First-principles data

KScNb2O6 (Amm2) by PBE → computed bandgap energy 0.00 eV
VAsO₅ (P1̄), +2% biaxial strain in the (001) plane by vdW-DF2 → computed bandgap energy 1.22 eV
SnSi3C2Ge2 (P3m1), +2% biaxial strain in the (0001) plane, other dimensions held by GFN1-xTB (tight binding) → computed bandgap energy 0.00 eV
hafnium zirconium titanium oxide Hf₂ZrTiO₈ (Cm), +1.5% uniaxial strain along [001] by PBEsol → computed bandgap energy 2.83 eV
In₃Al₂BN₆ (P31m) by PBE0@PBE → computed bandgap energy 2.48 eV
CdTe2 (Pa-3) by PBEsol → computed bandgap energy 0.32 eV; vs measured: CdTe2 (Pa-3): band gap = 1.08 eV (film, indirect gap)
Ruddlesden-Popper Ba₂ZrO₄, -3% uniaxial strain along [110] by PBE → computed bandgap energy 3.19 eV
Sc₂BiO₄Cl (P4/mmm) by GW (G0W0 from PBEsol) → computed bandgap energy 3.97 eV
CdI2-type SnSe₂ by r2SCAN → computed bandgap energy 0.62 eV; vs measured: optical gap = 1.21 eV (300 K, piezoreflectance)
cesium selenide Cs₂Se₅ (P2₁2₁2₁) by HSE06@PBE → computed bandgap energy 1.91 eV
h-BN (P63/mmc) by GW (G0W0 from PBE) → computed bandgap energy 4.89 eV; vs measured: band gap = 6.4 eV (hexagonal, approximate)
tungsten molybdenum oxide WMoO₆ (P4mm), +1% biaxial strain in the (001) plane by PBE → computed bandgap energy 0.17 eV
Pb2SeCTe5 (P3m1) by HSE06 (remark: doubtful: the step to a band edge, which was taken from another method's bands, may not hold here) → computed bandgap energy 0.00 eV
Cd₂OS (P3m1), +1.2% biaxial strain in the (0001) plane by rev-vdW-DF2 → computed bandgap energy 0.00 eV
W₂SeTe₃ (P3m1), -1.2% uniaxial strain along [11-20] by GW (G0W0 from PBE) → computed bandgap energy 1.05 eV
Au-Ag-Sn compound AuAg₂Sn (Pmm2), +0.8% biaxial strain in the (010) plane by PBEsol → computed bandgap energy 0.00 eV
Ba2ZnH6 (I4/mmm), on the lattice of Pb2ZnH6 by HSE06 → computed bandgap energy 1.58 eV
Ge2ZrHfO6 (Pmm2) by HSE06@PBE → computed bandgap energy 2.42 eV
cubic BaF2 (Fm-3m), +1.6% uniaxial strain along [111], other dimensions held by PBEsol0 → computed bandgap energy 9.20 eV; vs measured: unstrained BaF2 (Fm-3m): band gap = 10.6 eV
TiSiO₄ (Fmmm) by r2SCAN+rVV10 → computed bandgap energy 3.80 eV
barium zirconium telluride BaZrTe₆ (Amm2) by PBE+D3(BJ) → computed bandgap energy 0.00 eV
barium aluminum silicide Ba₃Al₂Si₂ (Immm), -1% biaxial strain in the (001) plane by LDA → computed bandgap energy 0.00 eV
BiSbS3, sheet, +0.8% biaxial strain in its plane by HSE06@PBE → computed bandgap energy 1.33 eV
PbBrI (P3m1) by r2SCANh → computed bandgap energy 3.29 eV
HgGeS₂ (P6̄m2), on the lattice of HgSnS2 by HSE06 → computed bandgap energy 0.00 eV
Na3BrI2 (P-3m1) by PBE0@PBE → computed bandgap energy 5.04 eV
scandium tantalum oxide ScTaO₄ (Cmmm) by GW (G0W0 from PBE) → computed bandgap energy 4.12 eV
indium gallium aluminum nitride In₄GaAlN₆ (Cm), +2% uniaxial strain along [001], other dimensions held by revPBE → computed bandgap energy 0.22 eV
SnGe₂SiO₈ (P2/m) by RPBE → computed bandgap energy 1.84 eV
tantalum niobium phosphide TaNbP₂ (Imm2), Imm2 order with 33% unlike pairs by optB88-vdW → computed bandgap energy 0.00 eV
Ta3NbN4O4 (Cm), -3% biaxial strain in the (100) plane, other dimensions held by GLLB-SC → computed bandgap energy 3.87 eV
In3Ga2PAs4 (Imm2) by PBE → computed bandgap energy 0.00 eV